Within MACE-MPA-0 (machine-learned potential), monoclinic ScGaO3 [C2/m] is found to have a volume of 11.4 Å³ per atom.
An isolated sheet of PbO (on the lattice of SnO) was studied in DFT (PBE), where its mean distance to the nearest neighbour equals 2.302 Å, its height between the outermost atoms equals 2.536 Å and its mean distance from the Pb site to its 4 nearest neighbours equals 2.302 Å.
Within GW (G0W0@PBE), rhombohedral GaAlAsSb [R3m] (at 3 GPa) is found to have a theoretical band gap of 1.08 eV.
Within PBE+U, cubic Pb2ZrTiO6 [Fm-3m] is found to have a hole mass (harmonic mean over directions) of 0.464 m_e.
NbZrO4 [P4/mmm] (+2.4% uniaxial strain along [110]) was studied in DFT-LDA, where its density of states within about 0.2 eV of the Fermi level equals 0.701 states/eV per atom.
orthorhombic K2FeGe2O6 [C2221] was studied in r2SCAN meta-GGA, where its net moment equals 0.36 μB per atom.
Within DFT (PBEsol), tetragonal NiAgSi4 [P4/mmm] (remark: without LO-TO splitting) is found to have a top optical phonon of 343 cm⁻¹.
rock salt GeS was studied in PET-MAD-S 1.6 (machine-learned potential), where its volume equals 19.9 Å³ per atom. Experiment gives GeS (Pnma) a volume of 20.48 Å³/atom (diffraction).
matlockite (PbFCl) (at 4 GPa) was studied in r2SCAN meta-GGA, where its melting point equals 1233 K. As measured, PbFCl (P4/nmm) at ambient pressure has a melting point of 874 K.
Within PW91, hexagonal Cu6Ir3Pt [P-6m2] (+2.4% biaxial strain in the (0001) plane) is found to have a density of states within about 0.2 eV of the Fermi level of 0.991 states/eV per atom.
cubic perovskite SrCoO3 [Pm-3m] (-2% biaxial strain in the (001) plane) was studied in rSCAN, where its volume equals 10.8 Å³ per atom. In experiments on unstrained SrCoO3 (Pm-3m), the volume is 11.23 Å³/atom (diffraction).
Within r2SCAN meta-GGA, hexagonal TaVCo6 [P-6m2] is found to have an energy of formation of -0.01 eV per atom.
Within r2SCAN meta-GGA, cubic FePd [Pm-3m] (at 1.5 GPa) (remark: not the ground state) is found to have a density of states within about 0.2 eV of the Fermi level of 1.022 states/eV per atom, a mean Fermi velocity of 3.415 10⁵ m/s, a spin polarisation near the Fermi level of -77.94 % and a largest spin moment on one atom of 3.242 μB. When FePd (CuAu (L1_0) type, ordered, P4/mmm) at ambient pressure is measured, the ordered moment is 2.9 μB (for Fe, extrapolated to 0 K, neutron diffraction and magnetization).
trigonal MnZnO2 [P3m1] was studied in MACE-MPA-0 (machine-learned potential) (remark: not the ground state), where its shear modulus (Hill average) equals 28.13 GPa, its Young's modulus (Hill average) equals 77.70 GPa, its elastic constant C11 equals 153.5 GPa, its elastic constant C12 equals 94.40 GPa, its elastic constant C13 equals 84.52 GPa and its elastic constant C33 equals 149.1 GPa.
Within DFT-LDA, hexagonal TmAgGe [P-62m] (-1.5% biaxial strain in the (0001) plane) is found to have a strain normal to the (0001) plane of 1.483 %.
Within DFT (PBEsol), tetragonal GaAl2As3 [I-4m2] is found to have a shear modulus (Hill average) of 40.58 GPa and a Young's modulus (Hill average) of 102.3 GPa.
Within rev-vdW-DF2, trigonal Mo2S2SeTe [P3m1] is found to have an energy of formation of -0.71 eV per atom.
Within r2SCAN meta-GGA, monoclinic Ti5SnN6 [C2/m] (+4.5% biaxial strain in the (001) plane, other dimensions held) is found to have a density of states within about 0.4 eV of the Fermi level of 0.541 states/eV per atom.
Within WC, rhombohedral Te3MoO12 [R-3] is found to have a theoretical smallest direct gap of 1.736 eV.
cubic Ru2FeSn [Fm-3m] was studied in DFT-LDA, where its net moment equals 0.96 μB per atom. In experiments on it, the saturation moment per atom is 0.825 μB (Heusler, 77 K, in a field of 7 kOe).
W2Ta [I4/mmm] was studied in DFT (PBEsol), where its volume equals 16.2 Å³ per atom.
As2Sb2SeTe5 [Pm] was studied in TPSS, where its hole mass (harmonic mean over directions) equals 0.115 m_e.
Within DFT (PBE), MgO [Fm-3m] (+0.8% biaxial strain in the (111) plane) is found to have a lattice constant a of 4.266 Å, a density of 3.449 g/cm³, a mean distance to the nearest neighbour of 2.133 Å, a shortest distance from Mg to its first shell of neighbours of 2.133 Å, a longest distance from Mg to its first shell of neighbours of 2.133 Å and a strain normal to the (111) plane of -0.265 %. Experimentally, unstrained MgO (Fm-3m) has a density of 3.5 g/cm³ (pore-free). Experimentally, unstrained MgO (periclase, Fm-3m) has a = 4.2 Å (fully sintered).
Within GW (G0W0@PBE), AlN [P63/mmc] is found to have a theoretical band gap of 3.26 eV. In experiments on AlN (P63mc), the band gap is 5.9 eV.
rhombohedral TaNbC2 [R-3m] (at 3 GPa) was studied in r2SCAN meta-GGA, where its theoretical band gap equals 0.00 eV.
Within r2SCAN meta-GGA, Ruddlesden-Popper Sr2SnO4 [I4/mmm] (-0.8% biaxial strain in the (110) plane) (remark: doubtful) is found to have a hole mass (harmonic mean over directions) of 1.393 m_e.
Within EAM (force field), monoclinic Ni3Pd [C2/m] (remark: without LO-TO splitting) is found to have a top optical phonon of 288 cm⁻¹.
cubic GeSn [Fm-3m] was studied in r2SCAN meta-GGA, where its elastic constant C44 equals 12.86 GPa, its Poisson's ratio (Hill average) equals 0.330, its longitudinal speed of sound in a polycrystal equals 3.830 km/s, its transverse speed of sound in a polycrystal equals 1.930 km/s and its elastic Debye temperature equals 224.6 K.
Within WC, an isolated sheet of BiSb5Te9 (+2% uniaxial strain along a shortest lattice vector, other dimensions held) is found to have an ionization potential of 5.02 eV.
Within MACE-MPA-0 (machine-learned potential), monoclinic ZnAl [Cm] (+0.5% biaxial strain in the (001) plane) is found to have a volume of 16.0 Å³ per atom.
monoclinic HfGeSi2O8 [Pm] (+1.5% biaxial strain in the (010) plane) was studied in DFT (PBE), where its hole mass (harmonic mean over directions) equals 1.734 m_e.
Within PET-MAD-S 1.6 (machine-learned potential), tetragonal TaW6 [I4/mmm] is found to have a bulk modulus of 219 GPa.